Simulation summary

According to rVV10, HfTi2SnS8 in P3m1 has a formation enthalpy of -1.24 eV per atom. According to r2SCAN meta-GGA, ThCr2Si2-type BaPd2As2 in I4/mmm (at 1.5 GPa) has a density of states within about 0.2 eV of the Fermi energy of 0.425 states/eV per atom. At the DFT (PBEsol) level, Hf$_{4}$C$_{2}$AsS in No. 187 (+1% uniaxial strain parallel to [0001]) shows a density of states within about 0.2 eV of the Fermi energy of 0.320 states/eV per atom, a strain-induced change in total energy of 1.093 meV per atom and an axial stress under uniaxial loading (tensile positive) of 2.341 GPa. At the SevenNet-0 (machine-learned potential) level, Hf$_{5}$Mn$_{4}$Ru intermetallic in No. 123 shows a Voigt–Reuss–Hill shear modulus of 13.78 GPa, an E$_{VRH}$ of 40.25 GPa, a stiffness matrix element C11 of 230.8 GPa, a stiffness matrix element C12 of 143.1 GPa, a stiffness matrix element C13 of 138.8 GPa and a stiffness matrix element C33 of 232.1 GPa. At the r2SCAN meta-GGA level, Cr3Co in Pm-3n (+1.6% uniaxial strain along [001], other dimensions held) (remark: doubtful) shows an orbital magnetic moment μ$_{L}$ of the most magnetic species of 0.064 μB, a strain-induced change in total energy of 4.387 meV per atom and an axial stress under uniaxial loading (tensile positive) of 7.689 GPa. At the PET-OMat-S+D3(BJ) (machine-learned potential) level, the potassium barium mercury antimonide KBaHgSb in No. 215 shows a formation enthalpy of -0.67 eV per atom. At the r2SCAN meta-GGA level, the barium scandium cobalt oxide BaScCoO$_{6}$ in No. 149 shows a mass density of 4.184 g/cm³, an avg. NN distance r$_{NN}$ of 1.945 Å, an a-axis lattice constant of 5.262 Å, a c lattice constant of 5.580 Å and a mean distance d$_{avg}$ of the 6 nearest atoms from the Co site of 1.822 Å. At the DFT (PBEsol) level, the chromium indium fluoride CrInF$_{6}$ in No. 148 (remark: doubtful) shows a reciprocal of the direction-averaged inverse hole effective mass of 6.778 m_0. According to HSE06+D3(BJ), C$_{34}$H$_{20}$F$_{4}$O$_{2}$ in No. 2 has a theoretical E$_{g}$^dir of 1.741 eV. According to PET-OMat-S (machine-learned potential), the rubidium cadmium lead telluride Rb$_{2}$CdPbTe$_{4}$ in No. 121 has a V/N of 39.2 A^3/atom. According to MACE-MPA-0 (machine-learned potential), Mg2SnHg2Te5 in R3m has a V/N of 29.1 A^3/atom. At the GW (G0W0@r²SCAN) level, C$_{2}$H$_{4}$Sb$_{4}$ in No. 9 shows a theoretical E$_{g}$^dir of 2.241 eV. According to r²SCAN+rVV10+SOC, ordered IrSnSe$_{0.5}$S$_{0.5}$ in No. 7 (+2.4% (010) biaxial strain, out-of-plane dimension fixed) has a conduction-band effective mass of 1.76 m_0. According to HSE06 hybrid DFT, Sc$_{6}$S$_{2}$OSe$_{6}$ in No. 44 ((001) biaxial strain, ε = -1.2%) has a theoretical E$_{g}$^dir of 3.369 eV, a strain-induced change in total energy of 0.819 meV per atom and an avg. in-plane stress (+ = tension) of -0.319 GPa. According to MACE-MPA-0 (machine-learned potential), Pd$_{5}$Cu$_{3}$ intermetallic in No. 123 has a bulk modulus B$_{0}$ of 140 GPa. According to DFT-LDA, ordered CdSe$_{0.5}$Te$_{0.5}$ in No. 31 has a θ$_{D}$^el of 175.9 K. According to HSE06 hybrid DFT, NbTl$_{2}$O$_{3}$F in No. 107 (remark: doubtful) has a conduction-band effective mass of 0.46 m_0. At the DFT (PBEsol) level, Sc$_{4}$RhCo$_{2}$Hg intermetallic in No. 166 ((0001) biaxial strain, ε = +1.2%) shows a net magnetization of 0.07 μB per atom. At the PET-MAD-S 1.6 (machine-learned potential) level, Nb2VN3 in R32 shows a V/N of 10.2 A^3/atom. At the BEEF-vdW level, Au2 La1 Lu1 O6 in R32 shows a formation enthalpy of -1.58 eV per atom. According to HSE06 hybrid DFT, SrPb5Te6 in C2/m (-3% biaxial strain in the (001) plane) has a conduction-band effective mass of 0.15 m_0. According to HSE06 hybrid DFT, rock salt CdS (at 2.5 GPa) has a V/N of 19.8 A^3/atom. Experimentally, CdS (F-43m) at ambient pressure has a volume of 24.81 Å³/atom (diffraction). According to r2SCAN meta-GGA, UGeO$_{4}$ in No. 141 (remark: doubtful: it includes the strain energy of another functional's geometry) has a formation enthalpy of -2.79 eV per atom. According to MACE-MPA-0 (machine-learned potential), YIn2Ga2N5 in Immm has a formation enthalpy of -0.21 eV per atom. According to r2SCAN meta-GGA, PdAgZnGa in F-43m has a V/N of 15.0 A^3/atom. According to HSE06 hybrid DFT, WIrCoCu intermetallic in No. 216 (at 4 GPa) has a V/N of 13.2 A^3/atom. At the DFT (PBEsol) level, Mo7Co in R-3m (remark: not the ground state) shows a net magnetization of 0.25 μB per atom. According to DFT (PBEsol), MgPt4PdSb in P4/mmm (+0.75% biaxial strain in the (001) plane) has a V/N of 16.7 A^3/atom. At the MACE-MPA-0 (machine-learned potential) level, Al$_{6}$GaNP$_{6}$ in No. 8 shows a bulk modulus B$_{0}$ of 100 GPa. At the r2SCAN meta-GGA level, Mo$_{2}$Al$_{3}$ intermetallic in No. 139 ((001) biaxial strain, ε = -2.4%) (remark: doubtful) shows a strain-induced change in total energy of 13.04 meV per atom. According to MACE-MPA-0 (machine-learned potential), the scandium zirconium selenide Sc$_{4}$ZrSe in No. 15 (remark: without LO-TO splitting) has a highest phonon wavenumber at q = 0 (without LO–TO splitting) of 277 cm-1. According to r²SCAN+rVV10, the tantalum palladium telluride TaPdTe$_{4}$ in No. 8 (+1% (100) biaxial strain, out-of-plane dimension fixed) has a density of states within about 0.2 eV of the Fermi energy of 0.548 states/eV per atom, a strain-induced change in total energy of 1.971 meV per atom and an avg. in-plane stress (+ = tension) of 1.164 GPa.